Task: estimate the PBEsol result for tetragonal PbB<sub>2</sub>S<sub>4</sub> in I422.
Answer: mean atomic volume 18.6 Å³/atom

Q: What does SevenNet-l3i5 (machine-learned potential) give for Pb3SeO6 in R-3?
A: The mean atomic volume is 15.1 Å³/atom.

Q: What does r2SCAN+D3(BJ) give for orthorhombic C<sub>2</sub>H<sub>6</sub>Cl<sub>5</sub>SeTa in Cmc2<sub>1</sub> (under 0.5 GPa)?
A: The mean atomic volume is 16.5 Å³/atom.

Task: estimate the PBEsol result for Mo4Pt5Pd in P4/mmm.
Answer: mean atomic volume 14.9 Å³/atom

Task: estimate the PBEsol result for trigonal Fe<sub>2</sub>Co<sub>9</sub>Pd in P3m1.
Answer: mean atomic volume 10.9 Å³/atom

Task: estimate the EAM (force field) result for monoclinic MoAu<sub>4</sub> in C2/m.
Answer: mean atomic volume 17.2 Å³/atom

As measured, TaSi2 (P6422) has a volume of 14.47 Å³/atom (diffraction).
Task: estimate the rev-vdW-DF2 result for orthorhombic TaSi<sub>2</sub> in Cmcm.
Answer: mean atomic volume 15.1 Å³/atom

Q: What does PET-OMat-S (machine-learned potential) give for orthorhombic Ca<sub>5</sub>Ga<sub>2</sub>P<sub>4</sub> in Cmce (under 6 GPa)?
A: The mean atomic volume is 23.9 Å³/atom.

Q: What does OFR2 give for tetragonal NpSi<sub>3</sub> in P4/mmm?
A: The mean atomic volume is 15.8 Å³/atom.

Experiment gives Ni2B (I4/mcm) a volume of 8.82 Å³/atom (diffraction).
Task: estimate the r2SCAN result for Ni2B in I4/mcm.
Answer: mean atomic volume 8.5 Å³/atom

Q: What does SG4 give for rhombohedral Sn<sub>7</sub>S<sub>2</sub>Se<sub>2</sub>Te<sub>3</sub> in R-3m?
A: The mean atomic volume is 27.0 Å³/atom.

Q: What does PBEsol give for rhombohedral LaAlS<sub>3</sub> in R-3c?
A: The mean atomic volume is 19.9 Å³/atom.

Q: What does r2SCAN give for rhombohedral NiGaSi<sub>2</sub>O<sub>6</sub> in R3 (R3 site ordering, fraction of unlike pairs = 100%)?
A: The mean atomic volume is 8.6 Å³/atom.

Q: What does BEEF-vdW give for tetragonal Ti<sub>2</sub>SiBiTe<sub>2</sub> in P-4m2?
A: The mean atomic volume is 22.0 Å³/atom.

Task: estimate the PET-OMAD-S (machine-learned potential) result for monoclinic Pb<sub>2</sub>Se<sub>3</sub> in C2/c (remark: doubtful: it relaxed to a cell whose proportions differ from the given one's by over 8%).
Answer: mean atomic volume 27.2 Å³/atom

Task: estimate the Stillinger-Weber (force field) result for tetragonal Zn<sub>5</sub>SeTe<sub>4</sub> in I-4.
Answer: mean atomic volume 27.2 Å³/atom

Q: What does r2SCAN+SOC give for tetragonal Ru<sub>4</sub>ZnGa<sub>5</sub> in P4/mmm?
A: The mean atomic volume is 13.7 Å³/atom.

Q: What does rev-vdW-DF2 give for TaPtTe5 in Cmcm (+1.5% biaxial strain in the (010) plane)?
A: The mean atomic volume is 28.6 Å³/atom.

Task: estimate the r2SCAN result for hexagonal Na<sub>3</sub>Ba<sub>3</sub>Sb<sub>2</sub>Bi in P-62m (under 3 GPa).
Answer: mean atomic volume 32.8 Å³/atom

Task: estimate the SevenNet-l3i5 (machine-learned potential) result for tetragonal ScAg<sub>2</sub>O<sub>4</sub> in I4<sub>1</sub>/a.
Answer: mean atomic volume 12.1 Å³/atom

Task: estimate the LDA result for rhombohedral Na<sub>2</sub>BrI in R-3m.
Answer: mean atomic volume 27.5 Å³/atom

Q: What does PBEsol give for trigonal Hf<sub>3</sub>ZrIn<sub>2</sub>C<sub>2</sub> in P-3m1?
A: The mean atomic volume is 17.4 Å³/atom.

Q: What does PBEsol give for Sn3Ge2Si7 in Cm?
A: The mean atomic volume is 23.6 Å³/atom.

Q: What does r2SCAN+rVV10 give for tetragonal CHN in I4mm?
A: The mean atomic volume is 12.2 Å³/atom.